[MACE-MPA-0 (machine-learned potential)] Li2RhGa (space group F-43m), on the lattice of Li2AuGa (remark: without LO-TO splitting): ω_max(Γ) = 369 cm-1
[HSE03] Mg2TiSiO6 (space group Cm): calculated energy gap = 4.93 eV
[LAK] TaN (space group P-6m2), on the lattice of VN: density of states within about 0.2 eV of the Fermi energy = 0.032 states/eV per atom
[PBE] Pb2SnTiO6 (space group P4/mmm), at 6 GPa (remark: doubtful): effective mass of electrons = 0.69 m₀
[TPSS] Rb2BaMgP2O8 (space group P-3m1): calculated energy gap = 5.55 eV
[HSE06@PBE] HfZr3O8 (space group P-4m2), +2% uniaxial strain along [110]: calculated energy gap = 5.98 eV
[PBE] rocksalt LaP (space group Fm-3m) (remark: doubtful): density of states within about 0.2 eV of the Fermi energy = 0.080 states/eV per atom
[MACE-MPA-0 (machine-learned potential)] zincblende InSb (space group F-43m), +2% uniaxial strain along [110]: volume = 36.4 Å³/atom [lab value: unstrained InSb (F-43m): volume = 34.12 Å³/atom (diffraction)]
[MACE-MPA-0 (machine-learned potential)] B2PN, two-dimensional (2D) nanosheet (remark: doubtful: it relaxed to a cell whose proportions differ from the given one's by over 8%; without LO-TO splitting): ω_max(Γ) = 952 cm-1
[LDA] NaLiTiMoO6 (space group R3): calculated Eg^dir = 2.394 eV
[PBE+D3(BJ)] Mo2S3Se (space group P-3m1), +1.5% shear strain between [1-100] and [11-20] (remark: doubtful): effective mass of electrons = 0.70 m₀
[PBE] FePtPd6 (space group P4/mmm), on the lattice of FePtNi6: density of states within about 0.2 eV of the Fermi energy = 0.945 states/eV per atom, electron spin polarization in an energy window around EF = -5.33 %, largest single-site spin moment (m_max) = 2.840 Bohr magnetons
[PBEsol] MgNiZn (space group Imma), -2.25% uniaxial strain along [100], other dimensions held: nearest-neighbor distance averaged over all atoms = 2.542 Å, d_min(Zn–first shell) = 2.401 Å, maximum first-shell Zn–neighbour separation r_max = 2.431 Å
[PBE] MgCd3S4 (space group Amm2), -3% uniaxial strain along [001]: lattice constant a = 4.200 Å, b lattice parameter = 8.390 Å, unit-cell edge length c = 11.35 Å, density = 4.066 g/cc, nearest-neighbor distance averaged over all atoms = 2.511 Å, d_min(Mg–first shell) = 2.474 Å
[PBE] fcc Ni (remark: doubtful): net spin moment = 0.59 μ_B/atom [lab value: saturation moment per atom = 0.6 μB (bulk)]
[PBEsol] Sn3Hf3N8 (space group Imm2), on the lattice of Sn3Ge3N8: reciprocal of the direction-averaged inverse hole effective mass = 0.649 m₀
[HSE06] BiSbS3, two-dimensional (2D) nanosheet: calculated Eg^dir = 1.687 eV
[LDA] SnCdO2 (space group P2_1/m): effective mass of electrons = 0.41 m₀
[PBE] YScAlN3 (space group Imm2), at 4 GPa: reciprocal of the direction-averaged inverse hole effective mass = 0.385 m₀
[LDA] cubic CsO4Cl (remark: without LO-TO splitting): ω_max(Γ) = 1096 cm-1
[CHGNet 0.3.0 (machine-learned potential)] Ca2GaVO6 (space group P2_1/c): volume = 11.2 Å³/atom
[PBE] Pb2HfTiS6 (space group Pmm2): lattice constant a = 4.781 Å, b lattice parameter = 9.496 Å, unit-cell edge length c = 5.704 Å, density = 5.343 g/cc, nearest-neighbor distance averaged over all atoms = 2.453 Å, d_min(Ti–first shell) = 2.152 Å
[r2SCAN] CoPd (space group R-3m): net spin moment = 1.11 μ_B/atom [lab value: CoPd (phase not stated): saturation moment per atom = 1.16 μB]
[GFN1-xTB (tight binding)] B20 CoSi (space group P2_13), -3% uniaxial strain along [001]: volume = 11.4 Å³/atom
[PBEsol] HfZr5Ti4Si6 (space group Amm2), +3% biaxial strain in the (001) plane: calculated energy gap = 0.00 eV
[PBE+U] GdCo2Ga3 (space group Cmcm): E_form = -0.44 eV/atom
[PET-OMat-S (machine-learned potential)] BaZrSe3 (space group P6_3/mmc): E_form = -1.60 eV/atom
[rev-vdW-DF2] InScAsI (space group P-6m2): lattice constant a = 3.998 Å, unit-cell edge length c = 18.66 Å, density = 4.649 g/cc, nearest-neighbor distance averaged over all atoms = 2.764 Å, d_min(I–first shell) = 3.029 Å, maximum first-shell I–neighbour separation r_max = 3.029 Å
[PBE] Zn2SeTe (space group P3m1): lattice constant a = 4.208 Å, unit-cell edge length c = 6.912 Å, density = 5.286 g/cc, nearest-neighbor distance averaged over all atoms = 2.533 Å
[PBEsol] InGa2PSb2 (space group Imm2): maximum first-shell In–neighbour separation r_max = 2.770 Å
[GW (G0W0@PBE)] ScBN2 (space group P3m1): calculated energy gap = 2.92 eV
[rev-vdW-DF2] MnI2 (space group C2/m), +1.6% uniaxial strain along [010]: lattice constant a = 7.079 Å, b lattice parameter = 4.150 Å, unit-cell edge length c = 6.720 Å, density = 5.194 g/cc, nearest-neighbor distance averaged over all atoms = 2.884 Å, d_min(Mn–first shell) = 2.884 Å [lab value: unstrained MnI2 (CdI2 type, P-3m1): density = 5.04 g/cm³ (from neutron lattice constants)]